{"compound": "chalcopyrite cadmium tin diarsenide", "space_group": "No. 122", "method": "revPBE+D3", "longitudinal speed of sound [km/s]": 3.85, "transverse speed of sound [km/s]": 1.97, "Debye temperature [K]": 214, "experimental value": "transverse speed of sound = 2.06 km/s, Debye temperature = 234.4 K (T to 0 K)"}
{"compound": "PtTe", "space_group": "R-3m", "method": "OFR2", "longitudinal speed of sound [km/s]": 2.91, "transverse speed of sound [km/s]": 1.53, "Debye temperature [K]": 174}
{"compound": "Rh", "space_group": "Fm-3m", "method": "vdW-DF2", "longitudinal speed of sound [km/s]": 5.51, "transverse speed of sound [km/s]": 3.13, "Debye temperature [K]": 415, "experimental value": "longitudinal speed of sound = 6190 m/s (fcc, 293 K), transverse speed of sound = 3.64 km/s (polycrystal), Debye temperature = 512 K (compiled low-temperature limit)"}
{"compound": "rhombohedral elemental antimony", "method": "optB86b-vdW", "longitudinal speed of sound [km/s]": 3.42, "transverse speed of sound [km/s]": 2.05, "Debye temperature [K]": 204, "experimental value": "longitudinal speed of sound = 3.4 km/s (solid, probably near melting point), transverse speed of sound = 1800 m/s (295 K), Debye temperature = 200 K (rhombohedral, 298 K, calorimetric)"}
{"compound": "hcp hafnium metal", "method": "r2SCAN+D4", "longitudinal speed of sound [km/s]": 3.82, "transverse speed of sound [km/s]": 2.16, "Debye temperature [K]": 254, "experimental value": "longitudinal speed of sound = 3671 m/s, or 3.671 km/s (hcp, 293 K), transverse speed of sound = 2000 m/s (hcp), Debye temperature = 252 K (hex)"}
{"compound": "dimanganese silicate olivine", "method": "AM05", "longitudinal speed of sound [km/s]": 6.47, "transverse speed of sound [km/s]": 3.15, "Debye temperature [K]": 464, "experimental value": "longitudinal speed of sound = 6.988 km/s (olivine, single crystal, 298 K, Hill average of single-crystal constants, resonance), transverse speed of sound = 3.636 km/s (olivine, single crystal, 298 K, Hill average of single-crystal constants, resonance), Debye temperature = 535.2 K (olivine, single crystal, 298 K, from elastic constants, Hill average of single-crystal constants, resonance)"}
{"compound": "Ti2AlC MAX phase", "space_group": "P63/mmc", "method": "LAK", "longitudinal speed of sound [km/s]": 8.92, "transverse speed of sound [km/s]": 5.64, "Debye temperature [K]": 765, "experimental value": "longitudinal speed of sound = 8.59 km/s (polycrystal, resonant ultrasound spectroscopy), transverse speed of sound = 5.3 km/s (by ultrasonic pulse echo, on a polycrystal), Debye temperature = 732 K (211 MAX phase, from elastic constants)"}
{"compound": "chromium tetraphosphide", "space_group": "No. 15", "method": "r2SCAN+D3", "longitudinal speed of sound [km/s]": 7.34, "transverse speed of sound [km/s]": 4.61, "Debye temperature [K]": 584}
{"compound": "corundum-type Ti2O3", "space_group": "R-3c", "method": "MS2", "longitudinal speed of sound [km/s]": 8.75, "transverse speed of sound [km/s]": 4.52, "Debye temperature [K]": 691, "experimental value": "longitudinal speed of sound = 8.535 km/s (α-Al2O3 type, 296 K, Hill average of single-crystal constants, ultrasonic pulse), transverse speed of sound = 4.529 km/s (α-Al2O3 type, 300 K, Hill average of single-crystal constants, ultrasonic pulse), Debye temperature = 674 K (corundum, calorimetric)"}
{"compound": "Y3Al5O12 garnet", "method": "SCAN", "longitudinal speed of sound [km/s]": 8.64, "transverse speed of sound [km/s]": 5.00, "Debye temperature [K]": 748, "experimental value": "longitudinal speed of sound = 8.6 km/s (garnet, single crystal), transverse speed of sound = 4.95 km/s, Debye temperature = 741 K (from elastic constants)"}
{"compound": "Nd3Ni13B2", "space_group": "No. 191", "method": "PBE+D3", "longitudinal speed of sound [km/s]": 5.50, "transverse speed of sound [km/s]": 2.99, "Debye temperature [K]": 423, "experimental value": "Debye temperature = 285.9 K (calorimetric)"}
{"compound": "PbFCl-type barium fluoride chloride", "method": "r2SCAN+D3", "longitudinal speed of sound [km/s]": 4.10, "transverse speed of sound [km/s]": 2.17, "Debye temperature [K]": 253}
{"compound": "vanadium aluminium carbide MAX phase", "method": "PBE+D3", "longitudinal speed of sound [km/s]": 8.67, "transverse speed of sound [km/s]": 5.33, "Debye temperature [K]": 773, "experimental value": "longitudinal speed of sound = 7.989 km/s (polycrystal, ultrasonic speeds of sound), transverse speed of sound = 4.913 km/s (polycrystal, ultrasonic speeds of sound), Debye temperature = 658 K (polycrystal, calorimetric, low-temperature heat capacity)"}
{"compound": "chalcopyrite cadmium germanium diarsenide", "method": "AM05", "longitudinal speed of sound [km/s]": 4.20, "transverse speed of sound [km/s]": 2.31, "Debye temperature [K]": 260, "experimental value": "longitudinal speed of sound = 3.78 km/s, Debye temperature = 240.9 K (chalcopyrite, calorimetric, extrapolated to 0 K)"}
{"compound": "α-CsCl", "space_group": "Pm-3m", "method": "RPBE", "longitudinal speed of sound [km/s]": 2.13, "transverse speed of sound [km/s]": 1.08, "Debye temperature [K]": 88.6, "experimental value": "longitudinal speed of sound = 2.809 km/s (CsCl type, 298 K, Hill average from single-crystal constants, ultrasonic pulse), transverse speed of sound = 1.594 km/s (CsCl type, 286 K, Hill average from single-crystal constants, ultrasonic pulse), Debye temperature = 168 K"}
{"compound": "YGG", "space_group": "No. 230", "method": "vdW-DF-cx", "longitudinal speed of sound [km/s]": 6.96, "transverse speed of sound [km/s]": 3.81, "Debye temperature [K]": 559, "experimental value": "Debye temperature = 585 K (garnet, from elastic constants)"}
{"compound": "Nb3Au", "space_group": "Pm-3n", "method": "rVV10", "longitudinal speed of sound [km/s]": 4.89, "transverse speed of sound [km/s]": 2.34, "Debye temperature [K]": 288, "experimental value": "Debye temperature = 253 K (by calorimetry)"}
{"compound": "RuIn3", "space_group": "No. 136", "method": "DFT-r2SCAN", "longitudinal speed of sound [km/s]": 4.49, "transverse speed of sound [km/s]": 2.55, "Debye temperature [K]": 297, "experimental value": "Debye temperature = 258 K (single crystal, calorimetric, specific heat)"}
{"compound": "europium", "space_group": "No. 229", "method": "vdW-DF3-opt2", "longitudinal speed of sound [km/s]": 2.13, "transverse speed of sound [km/s]": 1.22, "Debye temperature [K]": 111, "experimental value": "Eu (phase not stated): Debye temperature = 118 K (from elastic constants, at 0 K)"}
{"compound": "lutetium nickel borocarbide", "space_group": "No. 139", "method": "vdW-DF2", "longitudinal speed of sound [km/s]": 5.56, "transverse speed of sound [km/s]": 2.84, "Debye temperature [K]": 419, "experimental value": "Debye temperature = 360 K (calorimetric, specific heat)"}
{"compound": "cubic pyrochlore Cd2Re2O7", "method": "vdW-DF2", "longitudinal speed of sound [km/s]": 5.46, "transverse speed of sound [km/s]": 2.93, "Debye temperature [K]": 411, "experimental value": "Debye temperature = 458 K"}
{"compound": "cubic dimagnesium silicide", "method": "r2SCAN+D3", "longitudinal speed of sound [km/s]": 8.03, "transverse speed of sound [km/s]": 5.10, "Debye temperature [K]": 607, "experimental value": "Debye temperature = 570 K (from elastic constants, resonant ultrasound)"}
{"compound": "orthorhombic iron disilicide", "method": "r2SCAN+rVV10", "longitudinal speed of sound [km/s]": 8.85, "transverse speed of sound [km/s]": 5.41, "Debye temperature [K]": 773, "experimental value": "Debye temperature = 613 K (calorimetric)"}
{"compound": "chalcopyrite CdSnP2", "space_group": "I-42d", "method": "OFR2", "longitudinal speed of sound [km/s]": 4.67, "transverse speed of sound [km/s]": 2.47, "Debye temperature [K]": 278, "experimental value": "Debye temperature = 264 K (chalcopyrite)"}
{"compound": "Al", "space_group": "Fm-3m", "method": "LAK", "longitudinal speed of sound [km/s]": 7.52, "transverse speed of sound [km/s]": 4.08, "Debye temperature [K]": 540, "experimental value": "longitudinal speed of sound = 6374 m/s (293 K), transverse speed of sound = 3.13 km/s (at 5 MHz), Debye temperature = 398 K (representative value)"}
{"compound": "iron pyrite (FeS2)", "method": "vdW-DF3-opt2", "longitudinal speed of sound [km/s]": 8.34, "transverse speed of sound [km/s]": 5.27, "Debye temperature [K]": 730, "experimental value": "longitudinal speed of sound = 8.021 km/s (pyrite), transverse speed of sound = 5.166 km/s (pyrite), Debye temperature = 645 K (calorimetric, from T^3 region of heat capacity)"}
{"compound": "Heusler Ni2ZrSn", "method": "revPBE", "longitudinal speed of sound [km/s]": 4.85, "transverse speed of sound [km/s]": 2.29, "Debye temperature [K]": 300, "experimental value": "Debye temperature = 318 K (Heusler)"}
{"compound": "Nb", "space_group": "Im-3m", "method": "DFT (LDA)", "longitudinal speed of sound [km/s]": 4.97, "transverse speed of sound [km/s]": 1.60, "Debye temperature [K]": 194, "experimental value": "longitudinal speed of sound = 4900 m/s (bcc), transverse speed of sound = 2.1 km/s (polycrystal, 293 K), Debye temperature = 276 K (calorimetric, limit T to 0 K)"}
{"compound": "ε-iron monosilicide", "method": "revPBE", "longitudinal speed of sound [km/s]": 7.94, "transverse speed of sound [km/s]": 4.70, "Debye temperature [K]": 694, "experimental value": "Debye temperature = 680 K (single crystal, from elastic constants, from measured low-temperature elastic constants)"}
{"compound": "normal spinel magnesium aluminium oxide", "method": "DFT (LDA)", "longitudinal speed of sound [km/s]": 9.65, "transverse speed of sound [km/s]": 5.32, "Debye temperature [K]": 829, "experimental value": "longitudinal speed of sound = 9730 m/s (spinel, polycrystal), transverse speed of sound = 5.49 km/s (spinel, 298 K, zero-pressure intercept of fit to high-pressure data, sideband fluorescence), Debye temperature = 862 K (300 K, from elastic constants)"}
{"compound": "orthorhombic samarium orthochromite", "method": "r2SCAN+D3", "longitudinal speed of sound [km/s]": 6.78, "transverse speed of sound [km/s]": 3.71, "Debye temperature [K]": 549}
{"compound": "CrB-type niobium monoboride", "method": "BEEF-vdW", "longitudinal speed of sound [km/s]": 8.45, "transverse speed of sound [km/s]": 5.20, "Debye temperature [K]": 756, "experimental value": "Debye temperature = 566 K (calorimetric, traces of Nb3B2, low-temperature specific heat)"}